DFT results

With PBE+D3(BJ), we obtain for B7GaN6P2 [Cm, No. 8] (under an applied pressure of 1.5 GPa) a volume of 10 Å3/atom. With GGA-PBEsol, we obtain for ordered Ge1.5Si1.5N4 [R-3m, No. 166] (uniaxially strained by +2.4% along [0001], zero transverse strain) a calculated E_g^dir of 2.350 eV. With PET-MAD-S 1.6 (machine-learned potential), we obtain for InGa2Al3As6 (indium gallium aluminum arsenide) [P31m, No. 157] an E_f of -0.5 eV atom⁻¹. With GGA-PBE, we obtain for Pb13Si3 (lead silicide) [P3m1, No. 156] a DOS near E_F (about ±0.4 eV) of 0.363 states/eV per atom. Calculations on intermetallic Co2Ni2Al3 [R-3m, No. 166] with PET-OMat-S (machine-learned potential) yield a C44 of 72.51 GPa, a Poisson's ratio (Voigt–Reuss–Hill average) of 0.304, a polycrystalline longitudinal sound velocity of 6.069 km s⁻¹, a shear sound speed (polycrystalline) of 3.223 km s⁻¹ and a Debye temperature derived from elastic moduli of 463.4 K. With PET-OMAD-S (machine-learned potential), we obtain for Cd6S3Se2Te [P31m, No. 157] a volume of 27 Å3/atom. Calculations on K2TiCl6 (potassium titanium chloride) [P21/c, No. 14] (fixed K2SnCl6 cell) with LDA yield a calculated E_g^dir of 2.122 eV. With GGA-PBEsol, we obtain for intermetallic Au2MgInSn [P-6m2, No. 187] an E_f of -0.3 eV atom⁻¹. With GGA-PBE, we obtain for Rb2ScAgBr6 (rubidium scandium silver bromide) [P4/mmm, No. 123] (ordered P4/mmm structure with 67% unlike-atom pairs) a ΔE relative to the Fm-3m configuration of 14.50 meV per atom. Calculations on Li3NbS4 (lithium niobium sulfide) [P-43m, No. 215] (+0.75% (001) biaxial strain) with optB88-vdW yield a lowest zone-center optical phonon frequency (negative if imaginary) of 97.01 cm⁻¹. With RPBE, we obtain for Ti3Pd4NiSi8 (titanium palladium nickel silicide) [Pm, No. 6] a DOS near E_F (about ±0.4 eV) of 0.434 states/eV per atom. With LDA, we obtain for Li2O3Si [Cmc21, No. 36] (remark: doubtful: it includes the strain energy of another functional's geometry) an E_f of -2.8 eV atom⁻¹. Experimentally, it has a formation enthalpy of -1649.5 kJ/mol (orthorhombic, 298.15 K). Calculations on NbZr3O8 [Pmmm] with GGA-PBEsol yield an E_f of -3.2 eV atom⁻¹. Calculations on ordered BaZr0.5Ti0.5O3 [Fm-3m, No. 225] with GGA-PBE yield a calculated E_g of 2.3 eV. In the lab, BaZr0.5Ti0.5O3 (alloy, Pm-3m) shows a band gap of 3.3 eV (diffuse reflectance). Calculations on CaC2-type BaC2 with PET-OMAD-S (machine-learned potential) yield an E_f of 0.2 eV atom⁻¹. Experiment gives it a formation enthalpy of -74.9 kJ/mol (298.15 K). Calculations on 1T-VTe2 [P-3m1] (+1% uniaxial strain along [0001]) with PBE+D3(BJ) yield a lattice parameter a of 3.563 Å, a unit-cell parameter c of 6.394 Å, a density of 7.233 g cm⁻³, a mean nearest-neighbour distance of 2.675 Å, a min. Te–1NN distance of 2.675 Å and a longest Te–X distance (X = first-shell neighbor) of 2.675 Å. Experiment gives unstrained VTe2 (CdI2 type, P-3m1) a = 3.689, c = 6.405 Å.